{"compound": "orthorhombic Cu4Co6SO12", "space_group": "Fmm2", "method": "PBE+U", "lattice parameter a [angstrom]": 12.16, "lattice constant b [angstrom]": 12.25, "c lattice constant [angstrom]": 8.520}
{"compound": "W2S3Te", "space_group": "Imm2", "system": "+0.5% uniaxial strain along [100]", "method": "PBE+D3(BJ)", "lattice parameter a [angstrom]": 3.251, "lattice constant b [angstrom]": 25.81, "c lattice constant [angstrom]": 5.554, "crystallographic density D_x [g/cm³]": 8.431, "mean NN distance [angstrom]": 2.457, "minimum distance from Te to its nearest neighbors [angstrom]": 2.704}
{"compound": "tetragonal ordered CdSe0.5Te0.5", "space_group": "P-4m2", "method": "DFT (PBE)", "lattice parameter a [angstrom]": 4.543, "c lattice constant [angstrom]": 6.398, "crystallographic density D_x [g/cm³]": 5.424, "mean NN distance [angstrom]": 2.748}
{"compound": "In4GaAs2Sb3", "space_group": "R3m", "system": "+3% biaxial strain in the (001) plane", "method": "DFT (PBE)", "lattice parameter a [angstrom]": 4.650, "c lattice constant [angstrom]": 54.44, "crystallographic density D_x [g/cm³]": 5.103, "mean NN distance [angstrom]": 2.751, "minimum distance from Sb to its nearest neighbors [angstrom]": 2.708, "maximum distance from Sb to its first-shell neighbors [angstrom]": 2.872}
{"compound": "Ba2BiSbS6", "space_group": "C2/m", "system": "+4.5% uniaxial strain along [100]", "method": "DFT (PBE)", "lattice parameter a [angstrom]": 13.05, "lattice constant b [angstrom]": 7.202, "c lattice constant [angstrom]": 7.489, "crystallographic density D_x [g/cm³]": 4.730, "mean NN distance [angstrom]": 2.695, "minimum distance from Bi to its nearest neighbors [angstrom]": 2.754}
{"compound": "trigonal Au2Ge2Te5", "space_group": "P-3m1", "method": "DFT (PBE)", "lattice parameter a [angstrom]": 4.213, "c lattice constant [angstrom]": 15.28, "crystallographic density D_x [g/cm³]": 8.320, "mean NN distance [angstrom]": 2.916}
{"compound": "triclinic Re2O4Cl5", "space_group": "P1", "system": "(001) in-plane biaxial strain of -0.75%", "method": "r2SCAN+rVV10", "lattice parameter a [angstrom]": 5.492, "lattice constant b [angstrom]": 5.884, "c lattice constant [angstrom]": 7.756, "crystallographic density D_x [g/cm³]": 4.394, "mean NN distance [angstrom]": 1.959, "minimum distance from Cl to its nearest neighbors [angstrom]": 2.194, "experiment": "Re2O4Cl5 (P1): a = 5.78, b = 6.02 Å (crystal structure determination, on the paper's own axes)"}
{"compound": "omega-phase Ti", "method": "DFT (PBE)", "lattice parameter a [angstrom]": 4.573, "c lattice constant [angstrom]": 2.827, "crystallographic density D_x [g/cm³]": 4.659, "mean NN distance [angstrom]": 2.702, "minimum distance from Ti to its nearest neighbors [angstrom]": 2.640, "maximum distance from Ti to its first-shell neighbors [angstrom]": 2.995, "experiment": "a = 4.625, c = 2.813 Å (ω); Ti (phase not stated): density = 4.51 g/cm³ (one of several solid forms)"}
{"compound": "tetragonal PbSnZr2O6", "space_group": "P4/mmm", "method": "DFT (PBE)", "lattice parameter a [angstrom]": 4.180, "c lattice constant [angstrom]": 8.361, "crystallographic density D_x [g/cm³]": 6.869, "mean NN distance [angstrom]": 2.261}
{"compound": "In6AlAs5Sb2", "space_group": "Cm", "system": "+0.5% uniaxial strain along [010]", "method": "DFT (PBEsol)", "lattice parameter a [angstrom]": 14.45, "lattice constant b [angstrom]": 4.372, "c lattice constant [angstrom]": 12.99, "crystallographic density D_x [g/cm³]": 5.424, "mean NN distance [angstrom]": 2.617, "minimum distance from Sb to its nearest neighbors [angstrom]": 2.670}
{"compound": "tetragonal Ca4P2O", "space_group": "I4/mmm", "method": "DFT (PBEsol)", "lattice parameter a [angstrom]": 4.458, "c lattice constant [angstrom]": 14.92, "crystallographic density D_x [g/cm³]": 2.669, "mean NN distance [angstrom]": 2.507, "minimum distance from Ca to its nearest neighbors [angstrom]": 2.229, "maximum distance from Ca to its first-shell neighbors [angstrom]": 2.845, "experiment": "a = 4.497 Å"}
{"compound": "orthorhombic Zr3N2O3", "space_group": "Cmcm", "method": "DFT (PBEsol)", "lattice parameter a [angstrom]": 4.031, "lattice constant b [angstrom]": 10.59, "c lattice constant [angstrom]": 10.58, "crystallographic density D_x [g/cm³]": 5.144, "mean NN distance [angstrom]": 2.096, "minimum distance from Zr to its nearest neighbors [angstrom]": 2.075}